Calculated properties

Task: estimate the hybrid DFT (HSE06) result for As₃Mn₃V₂ (space group P6₃/mcm, #193).
Answer: calculated bandgap energy 0.00 eV

Task: estimate the DFT (r2SCAN) result for SeTe₄Zn₅ (space group I4̄, #82).
Answer: magnetic moment per atom 0.00 μ_B/atom

Q: What does DFT (r2SCAN) give for a (001) slab of AlMnSi (space group C2/c, #15) (spin-restricted)?
A: The surface energy γ is 1.83 J/m².

Q: What does DFT (r2SCAN) give for a (110) slab of Au₄CuRb (space group Cmmm, #65)?
A: The surface energy γ is 0.66 J/m².

Q: What does DFT (r2SCAN) give for the point defect Hᵢ in Fe₂Ge₂Mn₃Si (space group Ibam, #72)?
A: The H–host binding energy for a single guest atom is -0.20 eV, the relaxation volume Ω_rel of an interstitial hydrogen atom is 2.2 Å^3, the Δμ_tot of the cell upon incorporation of a single H atom is -0.49 μB and the net magnetic moment reduction caused by one added H atom is 0.49 μB.

Q: What does DFT (r2SCAN) give for CrIr₄Rh₂ (space group C2/m, #12)?
A: The ρ_calc is 17.56 g cm⁻³, the cohesive energy (E_coh) is 6.22 eV per atom and the density of states at the Fermi level is 0.901 per eV per atom.

Task: estimate the SCAN result for KNaLa2V2O8 (space group P4mm) (remark: the magnetic order is undecided).
Answer: magnetic moment per atom 0.00 μ_B/atom

As measured, AlSb (F-43m) has a volume of 28.86 Å³/atom (diffraction).
Task: estimate the HSEsol result for AlSb (space group F-43m).
Answer: mean atomic volume 28.8 Å³ per atom